Computed values

Compound  Symmetry  System  experimental value  Theory  Remark  Result
hexagonal Ru1 S3 Ti1  P6322  -  -  r²SCAN+rVV10  -  formation energy -1.0 eV per atom
Al4Nb3O13F  P3  -  -  r²SCAN  -  G 104 GPa; elastic modulus 267 GPa
rhombohedral Co1 Fe6 Ge1  R-3m  -  -  r²SCAN  -  G 70 GPa; elastic modulus 185 GPa
hexagonal Mn3 Sc2 Si1  P63/mmc  double counting: fixed, bands: r2scan, kelvin: 600  -  r²SCAN+DMFT at 600 K with a fixed double counting  -  percentage of magnetic-ion-derived states at the poorer edge of the DMFT gap E_g, reported as 0 if E_g is zero or set by a wide band 0.00 %
orthorhombic Ag1 Cs4 Cu1 F9 H1  Pmmm  -  -  r²SCAN+U+rVV10  -  volume per atom 20 Å³/atom
tetragonal Cr8 Fe1 Si3  P42/mmc  -  -  r²SCAN  -  volume per atom 11 Å³/atom
hexagonal Ge2 Ni1 O5  P63/mmc  -  -  r²SCAN+U  -  ρ_calc 5.66 g/cm³; energy above the convex hull of competing phases 307 meV/atom
monoclinic CuF2  P21/c  -  -  r²SCAN  -  computed band gap E_g 1.4 eV
tetragonal Ge1 Pd5 Tl1  P4/mmm  -  -  r²SCAN  -  net spin moment 0.0 μB/atom
orthorhombic Ti1 W3  Immm  -  -  r²SCAN  -  formation energy -0.1 eV per atom
triclinic Cr1 O8 V3  P-1  -  -  r²SCAN+U  -  volume per atom 11 Å³/atom
filled skutterudite BaFe4Sb12  -  -  -  r²SCAN  -  maximum atomic magnetic moment μ_max 1.48 μ_B; magnetization 0.00 T; magnitude of the spin polarisation of the Fermi-level density of states 0.00 %; ferromagnetic stabilization energy relative to the lowest competing magnetic order -44 meV per magnetic atom
Ba4CoFeN4  P21/m  -  -  r²SCAN  -  computed direct gap E_g^dir 0.28 eV
orthorhombic Ge1 Pd1 S3  Pnnm  -  -  rev-vdW-DF2  -  volume per atom 23 Å³/atom
orthorhombic Ba4 Cd1 Mo1 O12 Ru1 Sc1  Pmmn  -  -  r²SCAN+U+rVV10  -  formation energy -2.7 eV per atom
MgRu2Se5  Pca21  -  -  r²SCAN+rVV10  -  computed direct gap E_g^dir 0.63 eV
hexagonal manganese monoarsenide  P63/mmc  -  MnAs (phase not stated): density 6.18 g/cm³ (hexagonal)  r²SCAN  -  ρ_calc 6.03 g/cm³; energy above the convex hull of competing phases 30 meV/atom; atomisation energy per atom 3.47 eV per atom; electronic density of states at the Fermi level N(E_F) 0.30 per eV per atom
monoclinic Cl2 I4 Rb2 V1  C2/m  -  -  r²SCAN+U+rVV10  -  formation energy -1.2 eV per atom
TeO3  C2/c  -  TeO3 (VF3-type rhombohedral (phase I, beta-TeO3), R-3c): band gap 3.25 eV (powder)  DD-r²SCANH with spin-orbit coupling  -  computed band gap E_g 3.5 eV
triclinic Al2 Fe4 Ge1 Si1  P1  -  -  r²SCAN  -  net spin moment 0.9 μB/atom
Mn2MoIn  Fm-3m  -  -  r²SCAN  -  ρ_calc 8.22 g/cm³; atomisation energy per atom 3.55 eV per atom; electronic density of states at the Fermi level N(E_F) 0.546 per eV per atom
triclinic Bi2 O21 S6  P-1  -  -  HSE06  -  computed band gap E_g 6.0 eV
orthorhombic O5 Sn1 Zn4  Iba2  -  -  r²SCAN+rVV10  -  net spin moment 0.0 μB/atom
orthorhombic Cu2 Nb1 O3  Pca21  -  -  r²SCAN  the magnetic order is undecided  net spin moment 0.0 μB/atom